{"compound": "zinc-blende-type GaN alloyed with Ca and Hf at cation fractions of 8.33% and 8.33%, respectively", "system": "zero external stress, random alloy modelled by one Ga40Ca4Hf4N48 SQS", "method": "r²SCAN", "remark": "not checked against measurements", "a-axis lattice constant [Å]": 4.596}
{"compound": "zincblende Al0.83Sc0.17N with 8.33% In cation substitution", "system": "zero external stress, random alloy modelled by one Al36Sc8In4N48 SQS", "method": "r²SCAN", "remark": "not checked against measurements", "a-axis lattice constant [Å]": 4.504}
{"compound": "Mg-substituted rutile TiO2 (8-f.u. supercell, 1 Mg_Ti, 1 oxygen vacancy)", "system": "most stable candidate in the search, -2% biaxially strained (001) layer with Cm symmetry, rutile prototype axes with b ≥ a", "method": "r2SCAN+rVV10", "remark": "not checked against measurements", "a-axis lattice constant [Å]": 4.507, "b [Å]": 4.507, "cell length c [Å]": 3.024, "volume per f.u. [Å3]": 30.71, "largest absolute difference between a cell angle and 90° [degrees]": 1.5}
{"compound": "magnesium-doped HfO2 in the polar Pca2_1 phase, Mg on 3.12% of cation sites with compensating V_O on 1.56% of O sites", "system": "(001) film, εxx = εyy = -3%, single SQS cell (Hf31MgO63)", "method": "GGA-PBEsol", "remark": "not checked against measurements", "a-axis lattice constant [Å]": 5.064, "lattice parameter b [Å]": 4.865, "c-axis length [Å]": 5.159}
{"compound": "wurtzite-structure Al0.75Sc0.25N with 8.33% of its cation sites occupied by Ga", "system": "(0001) film, εxx = εyy = +2%, single SQS cell (Al32Sc12Ga4N48)", "method": "DFT-LDA", "remark": "not checked against measurements", "a-axis lattice constant [Å]": 3.268, "c-axis length [Å]": 4.851}
{"compound": "AlN in the flat-layer P6_3/mmc-type hexagonal structure (planarity imposed), with Zn on 8.33% and Si on 8.33% of cation sites", "system": "epitaxially strained to the (0001) plane of the wurtzite phase at -3% biaxial strain, single Al40Zn4Si4N48 SQS", "method": "r2SCAN+rVV10", "remark": "not checked against measurements", "a-axis lattice constant [Å]": 3.008, "c-axis length [Å]": 4.830}
{"compound": "wurtzite GaN co-doped with Ca (12.5% of cation sites) and Hf (12.5% of cation sites)", "system": "zero external stress, random alloy modelled by one Ga36Ca6Hf6N48 SQS", "method": "r²SCAN", "remark": "not checked against measurements", "a-axis lattice constant [Å]": 3.317, "c-axis length [Å]": 5.263}
{"compound": "lutetium-doped Hf0.5Zr0.5O2 in the polar Pca2_1 phase, Lu on 6.25% of cation sites with compensating V_O on 1.56% of O sites", "system": "zero external stress, random alloy modelled by one Hf15Zr15Lu2O63 SQS", "method": "r2SCAN+rVV10", "remark": "not checked against measurements", "a-axis lattice constant [Å]": 5.255, "lattice parameter b [Å]": 5.051, "c-axis length [Å]": 5.086}
{"compound": "wurtzite AlN with In on 16.7% of the cation sites", "system": "stress-free, one quasi-random Al40In8N48 cell", "method": "DFT-LDA", "remark": "not checked against measurements", "a-axis lattice constant [Å]": 3.153, "c-axis length [Å]": 5.073}
{"compound": "the 180° domain wall on (10-10) in wurtzite Al0.083In0.917N", "system": "the zigzag inversion boundary IDB*, one random arrangement of 216 sites", "method": "r2SCAN+rVV10", "lattice parameter a of a single domain [Å]": 3.498, "c (single domain) [Å]": 5.648}
{"compound": "wurtzite-structure GaN with 33.3% of its cation sites occupied by Y", "system": "(0001) film, εxx = εyy = -1%, single SQS cell (Ga32Y16N48)", "method": "DFT-LDA", "remark": "not checked against measurements", "a-axis lattice constant [Å]": 3.333, "c-axis length [Å]": 5.304}
{"compound": "layered perovskite Sr3Ti2O7 (Ruddlesden-Popper type) with Ba occupying 4 of the Sr sites in every 2 formula units", "system": "lowest arrangement found, stress-free, space group I4/mmm, the ideal Ruddlesden-Popper cell's axes a ≤ b", "method": "DFT-LDA", "remark": "not checked against measurements", "a-axis lattice constant [Å]": 3.908, "b [Å]": 3.908, "cell length c [Å]": 20.809, "volume per f.u. [Å3]": 158.91, "⟨B–X–B⟩ angle (B = octahedral cation, X = bridging anion) [degrees]": 178.2}
{"compound": "anatase TiO2 co-doped with 2 In substituting for Ti and 2 interstitial Li per 8 formula units", "system": "relaxed to zero stress, lowest-energy configuration sampled, SG P1, axes as in ideal anatase, a ≤ b", "method": "DFT-LDA", "remark": "not checked against measurements", "a-axis lattice constant [Å]": 3.859, "b [Å]": 3.894, "cell length c [Å]": 9.646, "volume per f.u. [Å3]": 36.23, "largest absolute difference between a cell angle and 90° [degrees]": 0.7}
{"compound": "zinc blende AlN with Ca on 18.8% of the cation sites and compensating vacancies on 6.25% of the N sites", "system": "stress-free, one quasi-random Al39Ca9N45 cell", "method": "GGA-PBEsol", "remark": "not checked against measurements", "a-axis lattice constant [Å]": 4.540}
{"compound": "scandium-doped AlN, hexagonal BN-like polymorph with planarity enforced, 16.7% cation-site doping", "system": "epitaxially strained to the (0001) plane of the wurtzite phase at -1% biaxial strain, single Al40Sc8N48 SQS", "method": "GGA-PBEsol", "remark": "not checked against measurements", "a-axis lattice constant [Å]": 3.155, "c-axis length [Å]": 4.482}
{"compound": "CsCl-type LuPd", "space_group": "Pm-3m", "experiment": "a = 3.422 Å (diffraction)", "method": "GGA-PBEsol", "cell parameter a [Å]": 3.390}